Simulation summary

Mn2FeB2 (Cmmm), (111) surface, slab: large by r²SCAN -> oxygen adsorption energy calculated with the r²SCAN functional -1.279 eV
Mg2CdS3 (Cmc21) by HSE06 -> volume per atom 23.6 Å³ per atom
Rb2SiS3 (C2/m) by r2SCAN, without spin-orbit coupling, over all directions -> conduction-band effective mass 1.00 m_e
Ni3Si2O5(OH)4 (P31m), scheme: MBD-FI, parts: layers by HSE06+MBD-FI (on r2SCAN+U+rVV10's structures) -> exfoliation energy at the HSE06+MBD-FI level 35.0 meV Å⁻²
olivine-type CaMnGeO₄ by r2SCAN+U -> ΔHf -2.46 eV atom⁻¹
hexagonal HfB₂, (101̄1) surface plane, sites: 1 by RPA, on RPBE's structures -> H adsorption energy (RPA) -0.90 eV
YAsTe (Pnma) by HSE06 -> calculated band gap Eg 0.58 eV
Ba12V4O19 (P4/m) by r²SCAN -> K0 74 GPa
AgIn₅S₈ (F4̄3m) by r2SCAN+rVV10 -> volume per atom 22.7 Å³ per atom
L12 Mn₃Ge (Pm3̄m) by r²SCAN -> E(lowest collinear) − E(noncollinear) 94.8 meV per magnetic atom, frozen-geometry noncollinear (NCL) energy gain 113.3 meV per magnetic atom, E(trial's own order) − E(lowest order found, collinear or not) 123.6 meV per magnetic atom, spin-spin angle θij of the nearest noncollinear pair 108 °, net moment per magnetic atom from an unconstrained noncollinear calculation 1.23 μ_B, net magnetization μ₀M with unconstrained spin directions 0.77 T
FeTeSe (P2₁3) by r2SCAN+rVV10 -> magnetic moment per atom 0.00 Bohr magnetons per atom
TiSn₂O₆ (P4₂/mnm), put: acceptor, on: cation, density: saturated, kelvin: 300, level: hse06 by the equilibrium of acceptors and holes (r2SCAN, with HSE06's dopant levels and band edges) -> base-10 logarithm of the hole carrier concentration per cubic centimeter at room temperature 5.2, log10 of the dissolved p-type dopant concentration in atoms/cm³ 17.8, Fermi energy EF above the valence band maximum at room temperature 0.87 eV
Zr3Si (P42/n), (001) surface by PBEsol -> electron work function 3.84 eV
orthorhombic CaZrO₃ (Pnma), (014) surface plane by r2SCAN+U -> surface energy γ 1.44 J m⁻²
CsInI₂ (P2₁/m) by r2SCAN+rVV10 -> volume per atom 45.1 Å³ per atom
Ni₁₅ZnGe₄ (P4/mmm) by r²SCAN (remark: the magnetic order is undecided) -> maximum local magnetic moment 0.53 μ_B, magnetization 0.14 T, magnitude of the spin polarisation P at the Fermi energy 66 %, E(lowest non-FM order) − E(FM) 1 meV per magnetic atom
LiV₃O₈ (P2₁/m), elements: metals by r²SCAN -> lowest antisite pair formation energy 1.35 eV
MAX-phase Zr₂InN, (101̄0) surface plane by RPBE -> non-dissociative N₂ adsorption energy with the RPBE functional -0.37 eV
Pd₇In (I4/mmm), (114) surface plane by r²SCAN -> electron work function 4.97 eV
Ca₃In₂O₆ (Pmc2₁), Zr_In by the study of a defect (r2SCAN, against HSE06's band edges) -> energy of formation of the defect with the Fermi energy at the gap centre, in the growth limit that favours it -0.76 eV
Be₂Ge₂AsP₃ (C2) by an optimally tuned hybrid with spin-orbit coupling -> calculated band gap Eg 1.49 eV
Nd11Ir4In9 (Cmmm), (110) surface by r²SCAN -> surface energy γ 0.92 J m⁻²
BaPd₃Ag₂ (Cmmm), (110) surface plane by r²SCAN -> electron work function 2.72 eV
Cu₃Nb₂O₈ (P1̄), (011̄) surface plane by PBEsol -> E_vac − E_VBM 5.61 eV
Ni₅S₈ (F4̄3m) by r2SCAN+rVV10 -> volume per atom 15.7 Å³ per atom
chalcopyrite CuGaTe₂ (I4̄2d) by r2SCAN+rVV10 -> volume per atom 27.0 Å³ per atom
BaTa₂V₂O₁₁ (R3̄m) by HSE06 -> calculated band gap Eg 4.18 eV; vs lab value: band gap 2.36 eV (powder, UV-vis diffuse reflectance)
RuIn₂ (Fddd), (111) surface plane by r²SCAN -> surface energy γ 1.08 J m⁻²
Ag2HgSnSe4 (I-4) by r2SCAN+rVV10 -> calculated density 6.37 g cm⁻³, energy relative to competing phases 11 meV atom⁻¹, cohesive energy Ec 2.94 eV atom⁻¹; vs lab value: Ag2HgSnSe4 (orthorhombic, Pmn21): density 6.523 g/cm³ (calculated from X-ray cell)
Mn₃Al₂Si₃O₁₂ garnet by r2SCAN+U (remark: the magnetic order is undecided) -> maximum local magnetic moment 4.36 μ_B, magnetization 0.00 T, E(lowest non-FM order) − E(FM) -3 meV per magnetic atom
Ti₂₄Al₈C₃₁ (P4/mmm), non-spin-polarized by r²SCAN -> volume per atom 10.2 Å³ per atom
InAlS₃ (P6₁) by r²SCAN -> calculated density 3.32 g cm⁻³, energy relative to competing phases -11 meV atom⁻¹, cohesive energy Ec 3.99 eV atom⁻¹